DFT results

A neutral V interstitial in RbMnVBr6 (P312) (27-atom cell) was studied in DFT (r2SCAN), where its density of states within about 0.4 eV of the Fermi level equals 0.400 states/eV per atom, its spin polarisation near the Fermi level equals 100 %, its net spin moment of the cell equals 26 μB and its largest spin moment on one atom equals 4.583 μB. Rh substituting for Si in A15 Mo3Si (Pm-3n) (1 in 8) was studied in DFT-PBEsol, where its density of states within about 0.4 eV of the Fermi level equals 0.527 states/eV per atom. As measured, Fe3Ge (P63/mmc) has an ordered moment of 2 μB (hexagonal kagome, Mn3Sn type, for Fe). Within r2SCAN-L, epsilon-Fe3Ge is found to have a density of states within about 0.4 eV of the Fermi level of 0.630 states/eV per atom, a spin polarisation near the Fermi level of -18.23 % and a largest spin moment on one atom of 2.345 μB. Neutral B at an interstitial site in cubic AuNiSb (#216) (supercell size: 24 atoms) was studied in r2SCAN+SOC, where its density of states within about 0.4 eV of the Fermi level equals 0.460 states/eV per atom. ScNi2Cu4 (I4/mmm) was studied in DFT-PBEsol, where its density of states within about 0.4 eV of the Fermi level equals 0.679 states/eV per atom. Within r2SCAN+SOC, substitutional Ag on the Pt site in cubic Ca3PtSr (#221) (25% Ag doping) is found to have a density of states within about 0.4 eV of the Fermi level of 0.731 states/eV per atom. Within r2SCAN+D3(BJ)-ATM, substitutional Ta on the Zr site in trigonal Hf3S7TeZr (#156) (site fraction 1/4) is found to have a density of states within about 0.4 eV of the Fermi level of 0.214 states/eV per atom. A neutral Ge antisite on the Sn site (next to 4 C) in monoclinic C4Ge2Si3Sn3 (#8) (supercell size: 36 atoms) was studied in r2SCAN+rVV10, where its density of states within about 0.4 eV of the Fermi level equals 0.140 states/eV per atom. Pt5Pd3 (R-3m) was studied in SCAN, where its density of states within about 0.4 eV of the Fermi level equals 1.520 states/eV per atom. Within DFT-PBEsol, a neutral Si interstitial in monoclinic C3Si2Ta (#8) (supercell size: 36 atoms) is found to have a density of states within about 0.4 eV of the Fermi level of 0.206 states/eV per atom. A neutral Mo-site vacancy (next to 8 V) in rhombohedral Mo3V4 (#166) (supercell size: 28 atoms) was studied in DFT (r2SCAN), where its density of states within about 0.4 eV of the Fermi level equals 0.943 states/eV per atom. Neutral Cu at an interstitial site in orthorhombic MoTe8TiW2 (#25) (supercell size: 24 atoms) was studied in rVV10, where its density of states within about 0.4 eV of the Fermi level equals 0.361 states/eV per atom. Substitutional Al on the Sn site in cubic La4Sn3 (#220) (site fraction 1/12) was studied in PBEsol+D3(BJ), where its density of states within about 0.4 eV of the Fermi level equals 0.793 states/eV per atom. A neutral Al-site vacancy in hexagonal AlN2Sc3 (#194) (supercell size: 48 atoms) was studied in HISS, where its density of states within about 0.4 eV of the Fermi level equals 0.266 states/eV per atom. Substitutional Ir on the Pt site in tetragonal CoPt2Zr (#123) (site fraction 1/16) was studied in DFT-PBEsol, where its density of states within about 0.4 eV of the Fermi level equals 0.633 states/eV per atom, its spin polarisation near the Fermi level equals -49.94 %, its net spin moment of the cell equals 7.098 μB and its largest spin moment on one atom equals 0.933 μB. Within DFT (r2SCAN), substitutional Li on the Ga site in hexagonal C2GaMo2Ti (#194) (site fraction 1/8) is found to have a density of states within about 0.4 eV of the Fermi level of 0.393 states/eV per atom. monoclinic C4S4V7Zr (#12) (near configuration) was studied in DFT (r2SCAN), where its density of states within about 0.4 eV of the Fermi level equals 0.643 states/eV per atom and its interaction energy of the pair (negative for attraction) equals -0.178 eV. Within rev-vdW-DF2, substitutional La on the Y site (next to 3 S and 3 Se) in rhombohedral CS4Se3Y8 (#166) (site fraction 1/16) is found to have a density of states within about 0.4 eV of the Fermi level of 0.348 states/eV per atom. Within DFT (r2SCAN), a neutral Sc-site vacancy (next to 10 Al, 2 Sc and 2 Zn) in orthorhombic Al3Sc2Zn (#25) (supercell size: 36 atoms) is found to have a density of states within about 0.4 eV of the Fermi level of 0.490 states/eV per atom. Substitutional Sn on the Mg site in monoclinic Au3CuMg (#15) (site fraction 1/6) was studied in r2SCAN+rVV10, where its density of states within about 0.4 eV of the Fermi level equals 0.274 states/eV per atom. Substitutional Ga on the Al site in monoclinic AlCu2Zr5 (#12) (site fraction 1/4) was studied in DFT-PBEsol (remark: doubtful: it relaxed to a cell whose proportions differ from the given one's by over 8%), where its density of states within about 0.4 eV of the Fermi level equals 0.843 states/eV per atom. A neutral Ba-site vacancy in tetragonal Au2BaGeSn (#129) (supercell size: 30 atoms) was studied in HISS, where its density of states within about 0.4 eV of the Fermi level equals 0.388 states/eV per atom. cubic Al4Co5Cu3Mn4 (#215) was studied in DFT (r2SCAN), where its density of states within about 0.4 eV of the Fermi level equals 0.354 states/eV per atom, its spin polarisation near the Fermi level equals -4.58 % and its largest spin moment on one atom equals 3.450 μB. Within HISS, a neutral C interstitial in orthorhombic C3V4 (#65) (supercell size: 28 atoms) is found to have a density of states within about 0.4 eV of the Fermi level of 0.381 states/eV per atom. Within TM, PtIn2 (Fm-3m) (remark: doubtful: the k-mesh, or the interpolation on it, may be too coarse) is found to have a density of states within about 0.4 eV of the Fermi level of 0.416 states/eV per atom. A neutral Hf-site vacancy in hexagonal Ge3Hf3Ta2 (#193) (supercell size: 32 atoms) was studied in DFT-PBEsol, where its density of states within about 0.4 eV of the Fermi level equals 0.460 states/eV per atom. Within r2SCAN+rVV10, substitutional Cu on the Fe site in cubic Al3BaFe (#221) (site fraction 1/7) is found to have a density of states within about 0.4 eV of the Fermi level of 0.370 states/eV per atom. Substitutional Hf on the W site in hexagonal Fe3SiW2 (#194) (25% Hf doping) was studied in DFT (r2SCAN), where its density of states within about 0.4 eV of the Fermi level equals 0.600 states/eV per atom, its spin polarisation near the Fermi level equals 36.49 %, its net spin moment of the cell equals 13.85 μB and its largest spin moment on one atom equals 2.453 μB. Within DFT-PBEsol, a neutral P antisite on the Ni site in tetragonal HfNi4P2 (#136) (supercell size: 28 atoms) is found to have a density of states within about 0.4 eV of the Fermi level of 0.588 states/eV per atom. Substitutional vanadium on the Ti site (5-fold site) in hexagonal P3Ti5 (#193) (site fraction 1/20) was studied in DFT-PBEsol, where its density of states within about 0.4 eV of the Fermi level equals 0.844 states/eV per atom. Within r2SCAN+rVV10, substitutional Cu on the Ti site in NiAs-type titanium monoselenide (site fraction 1/18) is found to have a density of states within about 0.4 eV of the Fermi level of 0.712 states/eV per atom. Within hybrid DFT (HSE06), LaPd3Ni2 (P6/mmm) is found to have a density of states within about 0.4 eV of the Fermi level of 0.554 states/eV per atom.